First-principles data

TaW2ReSe8 (space group No. 25), +1.6% uniaxial strain along [001], other dimensions held by PBE+D3(BJ) => N(E) within ~0.4 eV of E$_F$ 0.380 states/eV per atom, energy relative to the unstrained structure 2.514 meV per atom, tension-positive uniaxial stress 2.521 GPa
ordered In$_{0.5}$Ga$_{0.5}$Se (space group P6$_3$mc), -1.5% biaxial strain parallel to (0001) by r2SCAN+rVV10 => energy relative to the unstrained structure 4.240 meV per atom, mean in-plane normal stress in the tension-positive convention -1.650 GPa
KO4I (space group I41/a), on the lattice of KO4Br by PW91 => calculated direct gap E$_g$,dir 1.867 eV
4H-SnS$_2$ by LDA => calculated bandgap energy 0.69 eV; vs lab value: band gap 2.22 eV (4-layer polytype, optical absorption)
ordered CdSe$_{0.5}$Te$_{0.5}$ (space group P3m1), uniaxial [1$\bar{1}$00] strain of -1% by PET-OMAD-S (machine-learned potential) => energy relative to the unstrained structure 0.345 meV per atom, tension-positive uniaxial stress -0.359 GPa
WReO$_6$, two-dimensional (2D) nanosheet, in-plane ε$_{xx}$ = ε$_{yy}$ = +0.5% by GGA-PBEsol (remark: doubtful) => work function Φ 6.70 eV
Mn$_2$Pt$_3$C (space group P4$_3$32) by GGA-PBE => formation energy from the elements 0.09 eV/atom
zinc-blende GeC (space group F-43m), -2.25% biaxial strain in the (110) plane by LDA => orientationally averaged effective hole mass (harmonic average) 0.413 m0, energy relative to the unstrained structure 19.91 meV per atom, mean in-plane normal stress in the tension-positive convention -11.77 GPa